Calculated properties

MS2 gives VCu [P4/mmm] (remark: doubtful: it relaxed to a cell whose proportions differ from the given one's by over 8%) a calculated band gap Eg of 0.00 eV.
HISS+SOC gives orthorhombic CdCuSb2 [Amm2, orthorhombic] (on the lattice of AuCuSb2) a calculated band gap Eg of 0.00 eV.
When ZnTe (P63mc) is measured, the band gap is 2.3 eV (nanostructure, micro-photoluminescence of single nanowires at room temperature). HSEsol gives wurtzite ZnTe [P63mc, hexagonal] (at 1 GPa) a calculated band gap Eg of 2.23 eV.
DFT-HSE06 predicts that tetragonal Hf4Cr [I4/m, tetragonal] (at 6 GPa) has a calculated band gap Eg of 0.00 eV.
DFT-HSE06 predicts that orthorhombic In3GaSbAs3 [Amm2, orthorhombic] has a calculated band gap Eg of 0.38 eV.
PBE0-1/3 gives monoclinic Pb5S4Se [C2/m, monoclinic] a calculated band gap Eg of 1.63 eV.
As measured, BiSeBr (Pnma) has an optical gap of 1.5 eV (light polarised E parallel to c). DD-r2SCANH gives rhombohedral BiSeBr [R3m, rhombohedral] a calculated band gap Eg of 2.03 eV.
DFT-r2SCAN gives rhombohedral In2GaAl2Sb5 [R3m, rhombohedral] (at 1 GPa) a calculated band gap Eg of 0.28 eV.
DFT-HSE06 predicts that Hg5AuCu2 [I4/mmm] has a calculated band gap Eg of 0.00 eV.
DFT-HSE06 predicts that TaWN [P31m] has a calculated band gap Eg of 0.00 eV.
DFT-HSE06 gives cubic ZrMnCoGe [F-43m, cubic] a calculated band gap Eg of 1.21 eV.
When unstrained Ta2O5 (phase not stated) is measured, the band gap is 4.2 eV (300 K). HSE03 predicts that orthorhombic Ta2O5 [Pmmn, orthorhombic] (-2% biaxial strain in the (001) plane) has a calculated band gap Eg of 3.96 eV.
r2SCAN0 predicts that trigonal SbGaSO6 [P312, trigonal] has a calculated band gap Eg of 3.57 eV.
Measurements on Zn3V2O8 (Cmce) at ambient pressure find a band gap of 2.96 eV (powder, UV-vis absorption edge with integrating sphere). DFT-PBEsol predicts that triclinic Zn3V2O8 [P-1, triclinic] (at 10 GPa) (remark: doubtful: the cell isn't fully relaxed) has a calculated band gap Eg of 2.09 eV.
DFT-HSE06 predicts that monoclinic Tl2HSBr [P21/m, monoclinic] (+2% uniaxial strain along [100], other dimensions held) has a calculated band gap Eg of 2.46 eV.
DFT-HSE06 predicts that orthorhombic CsRb3AuBr3 [Amm2, orthorhombic] has a calculated band gap Eg of 4.03 eV.
Experimentally, SnS2 (P63mc) has a band gap of 2.22 eV (4-layer polytype, optical absorption). optB88-vdW predicts that 4H-SnS2 [P63mc, hexagonal] has a calculated band gap Eg of 0.81 eV.
LAK predicts that orthorhombic Ga2Al2N3P [Cmm2, orthorhombic] has a calculated band gap Eg of 0.67 eV.
HISS predicts that MoRuAu [Fmm2] has a calculated band gap Eg of 0.00 eV.
HSE12s gives Pt3Pd6Tl2Cd [C2/m] a calculated band gap Eg of 0.00 eV.
DFT-HSE06 predicts that IrRhZnGa [F-43m] (-3% biaxial strain in the (110) plane) has a calculated band gap Eg of 0.00 eV.
TASK gives tetragonal CsK2AsO4 [I-42m, tetragonal] a calculated band gap Eg of 6.34 eV.
DFT-HSE06 gives tetragonal Y2ScInN4 [P4mm, tetragonal] (+2% biaxial strain in the (001) plane) a calculated band gap Eg of 1.49 eV.
DFT-HSE06 gives rhombohedral ScLiS2 [R-3m, rhombohedral] a calculated band gap Eg of 2.85 eV.